rutile stannic oxide
functional: PET-MAD-S 1.6 (machine-learned potential)
volume per atom: 12 A^3/atom
lab value: volume 11.92 Å³/atom (diffraction)